crystal & space group & case & theory & remark & volume [Å³ per atom] & experiment \\
\hline
Nb6NiPt & Pm-3 & - & DFT (LDA) & - & 16.1 & - \\
Sn3PbTe4 & Pm-3m & - & hybrid DFT (HSE06) & - & 32.7 & - \\
InScSi$_{2}$O$_{7}$ & Imma & -3% biaxial strain in the (001) plane & DFT (PBEsol) & - & 9.0 & - \\
MgAg2TeSe4 & Imma & Imma order with 62% unlike pairs & PET-OMAD-S (machine-learned potential) & - & 21.7 & - \\
Al$_{4}$In$_{2}$YNd & P4/mmm & - & DFT (r2SCAN) & - & 21.4 & - \\
AlZnV$_{4}$C$_{2}$ & P-6m2 & +2% uniaxial strain along [1-100] & hybrid DFT (HSE06) & - & 11.8 & - \\
Li$_{2}$AgNaRb$_{4}$Te$_{4}$ & I-42m & - & DFT (r2SCAN) & - & 34.1 & - \\
Rb4BeAsP & R3m & - & PET-MAD-S 1.6 (machine-learned potential) & - & 37.0 & - \\
Al$_{2}$Cr$_{3}$B$_{2}$ & Cmmm & +1% biaxial strain in the (001) plane & DFT (r2SCAN) & not the ground state & 10.7 & - \\
BaO$_{2}$ & I4$_{1}$/amd & - & DFT (LDA) & - & 23.3 & BaO2 (I4/mmm): volume = 16.33 Å³/atom (diffraction) \\
AgRbBr$_{3}$ & I4/m & - & DFT (PBEsol) & - & 29.9 & - \\
Cu$_{2}$AgF$_{4}$ & P-42m & at 1 GPa & DFT (PBEsol) & - & 16.0 & - \\